Simulation summary

DFT (PBEsol) run on beta-CuCNS (R3m, rhombohedral) finished: volume = 16.6 Å³ per atom; vs lab value: CuCNS (Pbca): volume = 16.53 Å³/atom (diffraction)
r2SCAN meta-GGA run on ScPtIn2 (Cmcm, orthorhombic) finished: volume = 20.6 Å³ per atom
SOGGA run on ZnInGeAs3 (Cm, monoclinic), (010) surface plane, 6.1 Å thick film finished: E_vac − E_VBM = 4.89 eV
DFT (PBEsol) run on Li3Tl12SF14 (P1) finished: maximum spin magnetic moment on a single atom = 0.345 μ_B
r2SCAN meta-GGA run on Y8Sn5Bi (I-4), neutral Sn vacancy (site 2 of 2), 28-atom cell finished: electronic density of states near the Fermi level (within about 0.4 eV) = 0.780 states/eV per atom
MS-B86bl run on Pt3Ag2 (P1, triclinic), neutral vacancy on the Ag sublattice (site 2 of 4), 30 atoms per supercell finished: electronic density of states near the Fermi level (within about 0.4 eV) = 0.886 states/eV per atom
HSE06 hybrid DFT run on Pt2Ni3CuAl6 (Cm, monoclinic), Ag atom occupying a Pt lattice site (next to 8 Al, 1 Cu, 4 Ni and 1 Pt), sublattice concentration 1/6 finished: electronic density of states near the Fermi level (within about 0.4 eV) = 0.208 states/eV per atom
DFT-LDA run on Hf2VS4Te2 (C2/m, monoclinic) finished: spin polarization near E_F = 72.32 %, maximum spin magnetic moment on a single atom = 1.340 μ_B
r2SCAN+D3(BJ) run on VRh (P4/mmm, tetragonal) finished: electronic density of states near the Fermi level (within about 0.4 eV) = 1.021 states/eV per atom
mBEEF run on Au5SnAs2 (Immm, orthorhombic) finished: electronic density of states near the Fermi level (within about 0.4 eV) = 0.368 states/eV per atom
PET-OMat-S (machine-learned potential) run on YScInN3 (Pmmn, orthorhombic), (010) surface plane, 11.8 Å thick film finished: surface formation energy = 0.82 J/m²
DFT (PBEsol) run on HfZr4CN4 (I4mm, tetragonal), Pb atom occupying a Zr lattice site (site 3 of 4), sublattice concentration 1/20 finished: electronic density of states near the Fermi level (within about 0.4 eV) = 0.274 states/eV per atom